{"compound": "SiGeN2O", "space_group": "P21", "method": "MACE-MPA-0+D3(BJ) (machine-learned potential)", "compression modulus [GPa]": 87}
{"compound": "HgIn2Se4", "space_group": "C2", "method": "PW91", "mean atomic volume [Å3/atom]": 30.3, "experiment": "HgIn2Se4 (I-4): volume = 28.00 Å³/atom (diffraction)"}
{"compound": "Hf₂ZrC₃(101̄0)", "space_group": "P3̄m1", "system": "d_slab = 8.5 Å", "method": "PBEsol", "average nearest-neighbor distance [angstrom]": 2.182, "extent of the slab's atomic coordinates along the surface normal [angstrom]": 7.142, "shortest nearest-neighbor distance [angstrom]": 2.116}
{"compound": "ordered Na₀.₅Li₀.₅CuSe", "space_group": "P4mm", "method": "PET-OMAD-S (machine-learned potential)", "single-crystal elastic constant C44 [GPa]": 13.99, "polycrystalline Poisson's ratio ν (Hill average)": 0.293}
{"compound": "BiSb₃", "space_group": "Fm3̄m", "method": "PBE", "remark": "doubtful: it includes the strain energy of another functional's geometry", "alloy formation energy referenced to the Im3̄m phases of antimony and bismuth [meV/atom]": 3.930}
{"compound": "ordered CdSe₀.₈Te₀.₂(100)", "space_group": "I4̄m2", "system": "d_slab = 4.5 Å", "method": "optB88-vdW", "computed min. direct gap [eV]": 1.786, "experiment": "CdSe0.8Te0.2 (alloy, P63mc): band gap = 1.56 eV (film, optical absorption)"}
{"compound": "ordered GaAs₀.₅Sb₀.₅(112̄0)", "space_group": "P3m1", "system": "d_slab = 6.3 Å", "method": "r2SCAN+D3(BJ)-ATM", "computed band gap Eg [eV]": 0.71, "experiment": "bulk GaAs0.5Sb0.5 (alloy, F-43m): band gap = 0.81 eV"}
{"compound": "Ga₂Al₄As₂PSb₃", "space_group": "Pm", "method": "PW91", "remark": "doubtful: it includes the strain energy of another functional's geometry", "E_mix (ref. Ga₂Al₄As₃Sb₃ and Ga₂Al₄P₃Sb₃, both Pm) [meV/atom]": 2.063}
{"compound": "Sn2GeS2Se4", "system": "sheet", "method": "HSE06", "remark": "doubtful", "ionization potential (IP) [eV]": 6.26}
{"compound": "ordered Hf₀.₅Zr₀.₅GeO₄", "space_group": "C222", "method": "SevenNet-0 (machine-learned potential)", "mean atomic volume [Å3/atom]": 12.8}
{"compound": "WPSb", "space_group": "Cmc21", "system": "(010) surface, 12.1 Å film", "method": "PBEsol", "work function φ [eV]": 4.69}
{"compound": "TiCrO₄(100)", "space_group": "Pmn2₁", "system": "d_slab = 7.3 Å", "method": "r2SCAN", "magnetic moment [Bohr magnetons per atom]": 0.33}
{"compound": "ordered In₀.₅Al₀.₅P₀.₅Sb₀.₅(112̄0)", "space_group": "R3m", "system": "d_slab = 8.4 Å", "method": "PBE", "remark": "doubtful: it includes the strain energy of another functional's geometry", "surface energy [J m⁻²]": 0.26}
{"compound": "tetragonal CsAuCl₃", "system": "platinum at the gold position (4-fold site), 1/6 substitution", "method": "PBE", "remark": "doubtful: the moment doesn't fit the electron count, so bands are partly filled on this k-mesh", "total spin moment per cell [Bohr magnetons]": 0.742, "largest local magnetic moment (spin contribution) [Bohr magnetons]": 0.325}
{"compound": "CaH₂O₂", "system": "2D slab", "method": "HSE06@PBE", "ionization potential (IP) [eV]": 6.36}
{"compound": "monoclinic lanthanum borate(010)", "system": "d_slab = 7.7 Å", "method": "HSE06@PBE", "E_vac − E_CBM [eV]": 1.35}
{"compound": "zirconium dodecaboride(001)", "space_group": "Fm3̄m", "system": "d_slab = 3.7 Å", "method": "PBEsol", "electronic DOS in a window of about ±0.2 eV centered on the Fermi energy [states/eV per atom]": 0.443}
{"compound": "Fe₂CoNi", "space_group": "Cm", "method": "PBE", "formation enthalpy [eV atom⁻¹]": 0.01}
{"compound": "ordered In₀.₂Al₀.₈P", "space_group": "R3m", "method": "PET-OMAD-S+D3(BJ) (machine-learned potential)", "mean atomic volume [Å3/atom]": 20.8}
{"compound": "ordered Mg₀.₅Cd₀.₅S", "system": "slab model of the (112̄0) surface, around 8 Å thick, {110} surface in the parent cubic setting", "method": "PBEsol", "E_vac − E_CBM [eV]": 3.91}
{"compound": "BiNbC₂", "space_group": "R3m", "system": "2D slab, thickness of 2 layers", "method": "PBE+D3(BJ)", "cleaving energy [J m⁻²]": 0.60}
{"compound": "Sc₂GeHfO₇", "space_group": "Cm", "method": "HSEsol", "computed band gap Eg [eV]": 6.15}
{"compound": "Sc2O3", "space_group": "R-3c", "system": "neutral Sc interstitial, 40-atom cell, O-rich", "method": "MACE-MPA-0 (machine-learned potential)", "energy of formation [eV]": 10.05}
{"compound": "ordered ZrPtSi₁.₅Ge₀.₅", "space_group": "Pmm2", "method": "LDA", "remark": "doubtful: the cell and its end members may not have kept one structure", "E_mix (ref. ZrPtSi₂ and ZrPtGe₂, both Pmma) [meV/atom]": 1.500}